BaPbZr₂O₆ (P4/mmm), biaxially strained by -0.5% in the (001) plane by PET-OMAD-S (machine-learned potential) -> volume 14 Å³ per atom
Li₂TlBiCl₆ (Fm3̄m) by GGA-PBEsol -> lowest optical phonon at the zone centre (negative if imaginary) -166.6 cm⁻¹
Pb₂ZrTiO₆ (P4mm) by GGA-PBE -> energy of formation -2.4 eV per atom
Ni3TeO6 (R3) by PBE+U -> calculated gap between filled and empty bands at the mesh's k-points, which can be wider than the band gap (0 if under 0.1 eV) 1.90 eV
SnSi₃ (C2) by r²SCAN -> density 3.963 g/cm³, mean distance to the nearest neighbour 2.421 Å, lattice constant a 9.749 Å, lattice constant b 7.006 Å, lattice constant c 6.933 Å, β of the conventional cell 134.1 °
1T-PdTe₂, under 1.5 GPa by GGA-PBE -> lattice constant a 4.069 Å, lattice constant c 5.119 Å, density 8.181 g/cm³, mean distance to the nearest neighbour 2.719 Å, shortest distance from Pd to its first shell of neighbours 2.719 Å, longest distance from Pd to its first shell of neighbours 2.719 Å [experiment: PdTe2 (Cd(OH)2 (C6) type, P-3m1) at ambient pressure: density = 8.3 g/cm³ (single crystal, X-ray density); PdTe2 (P-3m1) at ambient pressure: a = 4.03, c = 5.12 Å]
LiBeAs (P6₃/mmc) by revPBE -> calculated band gap 1.4 eV
rock-salt NaF by HSE06@PBE -> calculated band gap 8.5 eV [experiment: band gap = 11.5 eV (approximate)]
WCo₃PtNi₃ (P4̄m2) by TPSS -> density of states within about 0.2 eV of the Fermi level 0.929 states/eV per atom, spin polarisation near the Fermi level -42.87 %, largest spin moment on one atom 1.008 μB
Sn3Ge5S4Se4, sheet, +2% biaxial strain in its plane by GGA-PBEsol -> mean electron mass 0.20 electron masses
Sc₂TiBiO₆ (R3) by GGA-PBEsol -> lattice constant a 5.454 Å, lattice constant c 14.33 Å, density 5.975 g/cm³, mean distance to the nearest neighbour 2.038 Å
NaLiH₂ (P4/mmm), biaxially strained by -2% in the (001) plane by GGA-PBE -> volume 11 Å³ per atom